{"compound": "Ni5Pd2Fe2", "space_group": "C2/m, no. 12", "system": "under biaxial strain of -1.5% in the (010) plane", "method": "HSE", "computed Eg [eV]": 0.00}
{"compound": "Sn2MgLu", "space_group": "P4/nmm, no. 129", "method": "GGA-PBEsol", "bulk modulus K [GPa]": 62}
{"compound": "InSc2SrGe", "space_group": "I4mm, no. 107", "method": "PET-OMAD-S (machine-learned potential)", "Hill-averaged shear modulus GH [GPa]": 23.39, "isotropic Young's modulus in the Voigt–Reuss–Hill (VRH) scheme [GPa]": 60.38, "elastic stiffness c11 [GPa]": 60.56, "elastic stiffness c12 [GPa]": 36.14, "elastic stiffness c13 [GPa]": 39.50, "elastic stiffness c33 [GPa]": 90.05}
{"compound": "GeSiO4", "space_group": "Cmmm", "method": "GGA-PBEsol", "bulk modulus K [GPa]": 262}
{"compound": "HgNa", "space_group": "R-3m, no. 166", "method": "GGA-PBEsol", "remark": "doubtful: it relaxed to a cell whose proportions differ from the given one's by over 8%", "V/N [A^3/atom]": 25.1, "expt.": "HgNa (Cmcm): volume 25.26 Å³/atom (diffraction)"}
{"compound": "ScSb3Se6", "space_group": "R-3m, no. 166", "method": "r2SCAN+rVV10", "relative energy vs. the R3m ordering with 17% heteroatomic pairs [meV per atom]": 3.395}
{"compound": "InCu2Y2", "space_group": "P4/mbm, no. 127", "system": "+0.8% uniaxial deformation along [110]", "method": "HSE", "density of electronic states g(E) within roughly 0.2 eV on either side of the Fermi level [states/eV per atom]": 0.656, "strain energy [meV per atom]": 0.372, "uniaxial normal stress (compression negative) [GPa]": 0.553}
{"compound": "SnAlFe", "space_group": "I4mm, no. 107", "system": "under biaxial strain of +1.5% in the (001) plane", "method": "GGA-PBEsol", "lattice parameter along the a axis [Å]": 3.326, "c [Å]": 8.361, "ρ_calc [g/cc]": 7.237, "mean nearest-neighbor separation [Å]": 2.623, "d_min(Fe–first shell) [Å]": 2.638, "longest Fe–neighbour distance in the first coordination sphere [Å]": 3.326}
{"compound": "MoSrF6", "space_group": "Fm-3m, no. 225", "method": "r2SCAN+SOC", "total magnetic moment per atom [μ_B/atom]": 0.25}
{"compound": "NiRu3Zr2Si2Ge", "space_group": "Amm2, no. 38", "method": "r²SCAN", "heat of formation [eV per atom]": -0.64}
{"compound": "SnCdP2", "space_group": "P-4m2, no. 115", "method": "r²SCAN", "me* [m_0]": 0.05, "expt.": "SnCdP2 (I-42d): electron mass 0.035 m_e (density-of-states)"}
{"compound": "ordered Cd0.4Hg0.6Se0.4Te0.2S0.4", "space_group": "Pm, no. 6", "system": "under an applied pressure of 1.5 GPa", "method": "vdW-DF", "computed Eg [eV]": 0.00}
{"compound": "ordered Ga0.2Al0.8P0.8Sb0.2", "space_group": "R3m, no. 160", "method": "r²SCAN", "heat of formation [eV per atom]": -0.54}
{"compound": "YbIn2O4", "space_group": "C2/m", "system": "+4.5% shear strain between [0001] and [1-100]", "method": "r²SCAN", "me* [m_0]": 0.26}
{"compound": "RuCs2Cl5Br", "space_group": "I4mm, no. 107", "system": "+1.5% uniaxial deformation along [100]", "method": "AM05", "density of electronic states g(E) within roughly 0.2 eV on either side of the Fermi level [states/eV per atom]": 0.772, "degree of spin polarisation around EF [%]": -99.99, "maximum atom-resolved spin moment [μB]": 1.413}
{"compound": "Ru2CuPt2Co2", "space_group": "Pm, no. 6", "method": "r2SCAN+rVV10", "remark": "doubtful: it includes the strain energy of another functional's geometry", "heat of formation [eV per atom]": 0.15}